C8H10Sb2 in P21/c by r2SCAN+D3(BJ) (remark: without LO-TO splitting) => maximum zone-center phonon frequency (no LO-TO splitting) 3057 1/cm
Cr₃FeMo₂ in R-3m by GGA-PBEsol => ρ 9.014 g cm⁻³, mean nearest-neighbour (NN) spacing 2.479 Å, a 4.668 Å, length of lattice vector c 11.82 Å, average nearest-neighbor distance at the 16-coordinate Mo site 2.799 Å
Cs2AuBi in Cmcm by GGA-PBEsol => atomic volume 42.3 Å^3/atom
Ir₃Te₄ in R-3m, +1.6% biaxial (11-20) strain at constant perpendicular cell length by GGA-PBEsol => calculated bandgap energy 0.00 eV
Hf₃Si₄Ta₄Ti in Amm2, +1% (001) biaxial strain by HSE => atomic volume 17.0 Å^3/atom
SSeSn in Ima2, Ima2 ordering, 71% unlike pairs by LDA => atomic volume 29.1 Å^3/atom
CoCuIrRh in P3m1 by r²SCAN => a 2.666 Å, length of lattice vector c 8.420 Å, ρ 13.38 g cm⁻³, mean nearest-neighbour (NN) spacing 2.578 Å
TiY₅Zn₆ in Immm by r²SCAN => compression modulus 71 GPa
Al₄Ni₂Pt in R-3m by r²SCAN => density of states within about 0.2 eV of the Fermi energy 0.389 states/eV per atom
Ga₅IrU in P4/mmm by MS0 => atomic volume 17.3 Å^3/atom [lab value: volume = 17.96 Å³/atom (diffraction)]
Cs₂NiPdRb₂Se₄ in Pmm2 by r2SCAN+rVV10 => atomic volume 29.7 Å^3/atom
Ge₂N₈PbSi₃ in Pm by HSE06@PBE => calculated direct band gap 2.817 eV